{"formula": "tetragonal Y₂ScZn intermetallic", "sg": "P4mm", "xc": "DFT-LDA", "DOS near E_F (about ±0.2 eV) [states/eV per atom]": 1.317, "Fermi velocity averaged over the Fermi surface [10⁵ m/s]": 2.041}
{"formula": "monoclinic SiO₂", "sg": "C2/c", "case": "point defect Nb_Si (site 1 of 2), on 1 of 18 sublattice sites", "xc": "PBEsol+SOC", "total spin magnetic moment of the cell [Bohr magnetons]": 1, "largest local spin magnetic moment μ_spin [Bohr magnetons]": 0.685, "maximum absolute local orbital moment [Bohr magnetons]": 0.037}
{"formula": "trigonal TiHf₅C₃N₃", "sg": "P3m1", "case": "neutral point defect V_N (site 1 of 3), 36-site supercell, all Δμ = 0 relative to the elemental phases", "xc": "r2SCAN meta-GGA", "remark": "doubtful", "defect formation enthalpy ΔH_f [eV]": 2.9}
{"formula": "hexagonal Mg₆PtGa₂ intermetallic", "sg": "P6̄2m", "case": "(101̄0) slab, 6.7 Å thick film", "xc": "DFT (PBEsol)", "surface energy γ [J/m²]": 0.9}
{"formula": "hexagonal lanthanum iridium antimonide (LaIrSb)", "sg": "P6̄2m", "case": "(101̄0) slab, 19.4 Å thick film", "xc": "optB88-vdW", "DOS near E_F (about ±0.2 eV) [states/eV per atom]": 0.499}
{"formula": "In4Ga3Sb7", "sg": "Imm2", "case": "Ti substituting for In (site 1 of 4), 1 in 8", "xc": "HSE06 hybrid DFT", "calculated maximum gap around the Fermi energy [eV]": 0.465, "calculated electronic gap between occupied and empty levels [eV]": 0.465, "total spin magnetic moment of the cell [Bohr magnetons]": 1, "largest local spin magnetic moment μ_spin [Bohr magnetons]": 1.003}
{"formula": "hexagonal BaIr intermetallic", "sg": "P6₃/mmc", "case": "(112̄0) slab, 10.9 Å thick film", "xc": "DFT (PBEsol)", "work function φ [eV]": 2.5}
{"formula": "cubic WRu₂Zn intermetallic", "sg": "Fm3̄m", "case": "neutral point defect Zn_W, 32-site supercell, all Δμ = 0 relative to the elemental phases", "xc": "DFT (PBEsol)", "defect formation enthalpy ΔH_f [eV]": 0.7}
{"formula": "orthorhombic hafnium rhodium silicide (HfRhSi)", "sg": "Pnma", "xc": "vdW-DF-cx", "cell volume per atom [A^3/atom]": 15}
{"formula": "monoclinic CaKBrI₂(010) surface", "sg": "P2₁/m", "case": "4.6 Å thick film", "xc": "r2SCAN meta-GGA", "calculated E_g^dir [eV]": 4.691}
{"formula": "Zr2AuAl2", "sg": "C2/m", "case": "Pd substituting for Au, 25% Pd", "xc": "optB88-vdW", "DOS near E_F (about ±0.4 eV) [states/eV per atom]": 0.691}
{"formula": "Co2PtNi2", "case": "(110) film, about 7 Å thick (on the ordered crystal's own axes), with Pd for the outermost Pt", "xc": "BEEF-vdW", "DOS near E_F (about ±0.2 eV) [states/eV per atom]": 1.269, "spin polarisation of the electronic states near the Fermi level [%]": -66.61, "largest local spin magnetic moment μ_spin [Bohr magnetons]": 1.837}
{"formula": "monoclinic HfCu₂SSe₂(001) surface", "sg": "C2/m", "case": "13.3 Å thick film", "xc": "HSE06 hybrid DFT", "⟨d_NN⟩ [angstrom]": 2.411, "separation of the film's two opposite outermost atomic planes [angstrom]": 12.26, "shortest interatomic distance [angstrom]": 2.354}
{"formula": "trigonal strontium tin telluride (SrSn₂Te₃)", "sg": "P3̄m1", "case": "(112̄0) slab, 9.0 Å thick film", "xc": "HSE06 hybrid DFT", "E_vac − E_VBM [eV]": 4.6}
{"formula": "tetragonal TiRuAgAl intermetallic", "sg": "I4̄m2", "case": "(100) slab, 3.7 Å thick film", "xc": "HSE06 hybrid DFT", "remark": "doubtful: it includes the strain energy of another functional's geometry", "surface energy γ [J/m²]": 1.4}
{"formula": "Ti3Co2Au3", "sg": "P-62m", "xc": "PET-OMat-S (machine-learned potential)", "remark": "without LO-TO splitting", "highest-frequency Γ mode without LO–TO splitting [cm-1]": 226}
{"formula": "monoclinic Pd₇Cu₂ intermetallic", "sg": "C2/m", "xc": "AM05", "DOS near E_F (about ±0.4 eV) [states/eV per atom]": 1.264}
{"formula": "Cs₂HOCl", "case": "(010)-oriented film, about 9 Å thick, orientation given in the ordered crystal's axes, with rubidium in place of the outermost cesium", "xc": "HISS", "electron affinity (EA) [eV]": 1.0}
{"formula": "Ba3SrMg8", "sg": "R3m", "case": "neutral Sr vacancy, 48-atom cell, from the pure elements", "xc": "DFT (PBEsol)", "defect formation enthalpy ΔH_f [eV]": 1.6}
{"formula": "monoclinic Sc₃AsTe₂(010) surface", "sg": "C2/c", "case": "18.0 Å thick film", "xc": "HSE06 hybrid DFT", "DOS near E_F (about ±0.2 eV) [states/eV per atom]": 0.510}
{"formula": "tetragonal Pd₃Al intermetallic", "sg": "I4/mcm", "case": "point defect Ge_Al, on 1 of 8 sublattice sites", "xc": "PET-OMat-S (machine-learned potential)", "energy of substitution [eV]": 0.8}
{"formula": "scheelite-type CaMoO4", "sg": "I41/a", "case": "(101) surface, 14.2 Å film", "xc": "HSE06 hybrid DFT", "calculated electronic band gap [eV]": 5.2, "measured": "bulk CaMoO4 (tetragonal scheelite, I41/a): band gap = 4.5 eV (single crystal, optical absorption)"}
{"formula": "Ca2Pt3PdZn4", "sg": "C222", "case": "Ag substituting for Zn (site 2 of 3), 1 in 12", "xc": "r2SCAN meta-GGA", "a-axis lattice constant [angstrom]": 5.869, "b-axis lattice constant [angstrom]": 5.869, "unit cell dimension c [angstrom]": 10.76, "⟨d⟩ from the doped site to its 4 NNs [angstrom]": 2.685, "volumetric strain based on volume per atom [%]": 0.694}
{"formula": "rhombohedral palladium gallium oxide (PdGaO₂)", "sg": "R3̄m", "case": "(112̄0) slab, 5.9 Å thick film", "xc": "HSE06 hybrid DFT", "calculated electronic band gap [eV]": 0.7}
{"formula": "KNa4I5", "sg": "Immm", "case": "(100) surface, 6.9 Å film", "xc": "HSE12", "calculated E_g^dir [eV]": 4.141}
{"formula": "orthorhombic RbO₄Br", "sg": "Pnma", "case": "neutral point defect V_O (site 1 of 3), 48-atom supercell", "xc": "HSE06 hybrid DFT", "mean outward NN displacement Δr around the defect [angstrom]": -0.061, "maximum host-atom displacement Δr_max [angstrom]": 0.320}
{"formula": "orthorhombic ruthenium tungsten oxide (RuWO₅)", "sg": "Amm2", "case": "neutral point defect V_Ru, 28-atom supercell", "xc": "r2SCAN meta-GGA", "DOS near E_F (about ±0.4 eV) [states/eV per atom]": 0.235}
{"formula": "tetragonal MoCuAl₄ intermetallic", "sg": "P4/mmm", "case": "(101) slab, 16.9 Å thick film", "xc": "r2SCAN meta-GGA", "DOS near E_F (about ±0.2 eV) [states/eV per atom]": 0.549}
{"formula": "tetragonal V₂Ir₃Zn intermetallic", "sg": "P4/mmm", "case": "point defect Al_Zn, on 1 of 4 sublattice sites", "xc": "HSEsol", "DOS near E_F (about ±0.4 eV) [states/eV per atom]": 0.619}
{"formula": "tetragonal BaPt₂Zn₂ intermetallic", "sg": "I4/mmm", "case": "(100) slab, 4.3 Å thick film", "xc": "r²SCAN+SOC", "DOS near E_F (about ±0.2 eV) [states/eV per atom]": 0.400}
{"formula": "trigonal YBa₃Sb₂O₉", "sg": "P3̄m1", "case": "neutral point defect Y_Ba (site 1 of 2), 30-site supercell, all Δμ = 0 relative to the elemental phases", "xc": "MS-PBEl", "remark": "doubtful: it includes the strain energy of another functional's geometry", "defect formation enthalpy ΔH_f [eV]": 1.8}
{"formula": "hexagonal magnesium zirconium carbide (MgZr₃C₂)", "sg": "P6₃/mmc", "xc": "r2SCAN meta-GGA", "DOS near E_F (about ±0.4 eV) [states/eV per atom]": 0.515}